Calculated properties

Crystal, Symmetry, Case, experiment, Theory, Remark, Theoretical smallest direct gap [eV]
Mg4ZrSiO8, C2/m, -, -, DFT (r2SCAN), -, 3.828
potassium hexabromoselenate, Fm-3m, -, -, DFT-PBE, -, 1.950
NbO5Ta, Pmc21, "ε_biax = -2.25% in the (001) plane, all other strains zero", -, DFT (r2SCAN), "doubtful: a control may not isolate what it is meant to, or may not be quite as described", 3.284
LuO3Y, I4/mcm, -, -, vdW-DF-cx, -, 1.951
AlAsGaP, Pmm2, under 1.5 GPa, -, TASK, -, 2.392
scheelite lutetium orthovanadate, -, -, LuVO4 (I41/amd): band gap = 3.87 eV (luminescence excitation spectra), hybrid DFT (HSE06), -, 4.075
rhombohedral aluminum carbide, -, -, -, GW (G₀W₀@PBE), -, 2.830
Pb3S2Se, P-3m1, -, -, WC, -, 0.168
CGa2S, P3m1, in the unit cell of Al2CS, -, revPBE, -, 1.295
Bi2ITe, R-3m, "biaxial ε_∥ = -1.2%, (0001) plane", -, HSE06+D3(BJ), "doubtful: the step to a band edge, which was taken from another method's bands, may not hold here", 0.290
InN4Sc2Y, Cm, -, -, DFT-PBE, -, 0.753
O6Pb2ScTa, Amm2, "biaxial ε_∥ = +1.2%, (010) plane", -, rev-vdW-DF2, -, 3.020
In4S2SeTe, P3m1, "biaxial ε_∥ = +1%, (0001) plane", -, HSE06@PBE, -, 0.676
CdO2Sn, P4mm, -, -, HSEsol, -, 1.596
β-silicon nitride, -, -, "Si3N4 (c (cubic), Fd-3m): band gap = 4.8 eV", HSE06@PBE, -, 6.051
GeN2Sn, I-42d, under 9 GPa, -, DFT-PBE, doubtful: the gap is so narrow that the bands may be crossed or inverted, 0.597
CHf2O2, I-4m2, under 3 GPa, -, GW (G₀W₀@PBE), -, 1.287
potassium tritelluride, Pnma, -, -, BLYP, -, 0.895
GeHfPt, F-43m, in the unit cell of TiPtGe, -, hybrid DFT (HSE06), -, 2.931
S5Se3Sn4, Cm, "biaxial ε_∥ = -1.6%, (001) plane", "unstrained SnS1.25Se0.75 (alloy, P-3m1): optical gap = 1.71 eV (300 K, piezoreflectance)", DFT-PBEsol, -, 0.405
Bi2S3, -, "sheet, +6% uniaxial strain along a shortest lattice vector", -, HSE06@PBE, -, 1.871
C7PbSi6, R3m, -, -, B3LYP, -, 2.041
Cd4SSeTe2, Pm, -, -, hybrid DFT (HSE06), -, 0.751
Cd3HgTe6Zn2, P3m1, under 6 GPa, -, HSE06@PBE, -, 1.354
zinc-blende aluminum arsenide, F-43m, under 3 GPa, "AlAs (zinc blende, F-43m) at ambient pressure: smallest direct gap = 3.03 eV (300 K)", GW (G₀W₀@PBE), -, 3.275
AlCu2GaO4, P-3m1, "ε_biax = -2.4% in the (10-10) plane, all other strains zero", -, DFT-PBE, -, 2.271
PbSnTe2, R-3m, -, -, DFT-PBE, -, 0.397
germanium disulfide, Ibam, "biaxial ε_∥ = +2.4%, (001) plane", -, rVV10, -, 1.732
BiSbSeTe2, -, "sheet, +1.5% biaxial strain in its plane", -, WC, -, 1.007
MoS6W2, -, "2D sheet, +1.2% uniaxial strain along the shortest lattice vector", -, PBE+rVV10L, -, 1.806
HfZrO4, Pc, +1% biaxial strain in the (010) plane, -, DFT-PBEsol, -, 3.837
La2LuO6Y, Pm, -, -, DFT (r2SCAN), -, 4.789